Q: What does HSE give for Ca2Au2AsP (P3m1) (remark: doubtful)?
A: The lowest optical phonon at the zone centre (negative if imaginary) is 40.00 cm⁻¹.

Q: What does HSE give for RhAs2 (rhodium diarsenide) (P2_1/c)?
A: The calculated smallest direct gap is 0.779 eV.
Experiment gives RhAs2 (P21/c) an optical gap of 1.15 eV (300 K, direct).

Task: estimate the LDA result for GaIn3As2PSb (Cm) (remark: without LO-TO splitting).
Answer: highest zone-center phonon frequency 306 cm-1

Q: What does BLYP give for CsMg2Cd2P3 (P4mm)?
A: The calculated smallest direct gap is 1.180 eV.

Task: estimate the EAM (force field) result for TiNi2 (Fd-3m) (+1.6% uniaxial strain along [001], other dimensions held) (remark: without LO-TO splitting).
Answer: highest zone-center phonon frequency 393 cm-1

Q: What does PBEsol+D4 give for CsRbH2 (R3m)?
A: The volume is 26.5 Å³/atom.

Task: estimate the r2SCAN+D3(BJ) result for W2CSi (Pmc2_1) (on the lattice of Ti2CSi).
Answer: density of states within about 0.2 eV of the Fermi level 0.474 states/eV per atom

Q: What does HSE give for CaCuTeF (P4/nmm) (+1.5% biaxial strain in the (001) plane)?
A: The lowest optical phonon at the zone centre (negative if imaginary) is 45.55 cm⁻¹.

Q: What does r²SCAN give for Sr2Bi2S5 (C2/m) (remark: doubtful)?
A: The hole mass (harmonic mean over directions) is 0.349 m_e.

Q: What does GGA-PBEsol give for YHfGe (P4/nmm) (remark: without LO-TO splitting)?
A: The highest zone-center phonon frequency is 181 cm-1.

Q: What does TM give for Sc2O2S (scandium oxysulfide) (P-3m1)?
A: The volume is 13.6 Å³/atom.
As measured, Sc2O2S (P63/mmc) has a volume of 13.43 Å³/atom (diffraction).

Task: estimate the GGA-PBEsol result for Ag2Zn4AlSi (P-6m2).
Answer: volume 16.2 Å³/atom

Task: estimate the PBEsol+D3(BJ) result for In4Al2PSb5 (P3m1).
Answer: volume 30.2 Å³/atom

Q: What does SevenNet-l3i5 (machine-learned potential) give for Lu4C3 (I-43d) (on the lattice of Sc4C3)?
A: The lowest optical phonon at the zone centre (negative if imaginary) is 83.52 cm⁻¹.

Q: What does GGA-PBEsol give for WPt3 (P4/mmm)?
A: The phonon-limited resistivity at 300 K is 8.4 μΩ cm.

Q: What does HSE give for CdHgSn2Se2 (Pm)?
A: The calculated band gap is 0.00 eV.

Task: estimate the GGA-PBEsol result for Cd3BiI3 (Pm).
Answer: mean distance from the Cd site to its 4 nearest neighbours 2.878 Å

Q: What does MACE-MPA-0 (machine-learned potential) give for In2PAs (P3m1)?
A: The lowest optical phonon at the zone centre (negative if imaginary) is 39.62 cm⁻¹.

Task: estimate the vdW-DF2 result for Nb4C2SeSTe2 (Cm).
Answer: formation energy -0.65 eV/atom

Q: What does r²SCAN give for Ti2MoNi (P4/mmm)?
A: The density of states within about 0.2 eV of the Fermi level is 0.896 states/eV per atom, the shear modulus (Hill average) is 45.80 GPa, the Young's modulus (Hill average) is 126.1 GPa, the elastic constant C11 is 247.0 GPa, the elastic constant C12 is 164.8 GPa and the elastic constant C13 is 107.0 GPa.

Q: What does r2SCAN+rVV10 give for Ni2In2Sb (P-3m1)?
A: The volume is 17.8 Å³/atom.

Task: estimate the GGA-PBEsol result for Zn3Mg3Se5Te (P3m1) (remark: without LO-TO splitting).
Answer: highest zone-center phonon frequency 338 cm-1

Task: estimate the SCAN result for Ti6RuTe2 (P-62m).
Answer: volume 17.6 Å³/atom

Task: estimate the HSE result for rock-salt gallium nitride (Fm-3m).
Answer: calculated smallest direct gap 4.113 eV
Measurements on GaN (wurtzite, P63mc) find a band gap of 3.45 eV (298 K).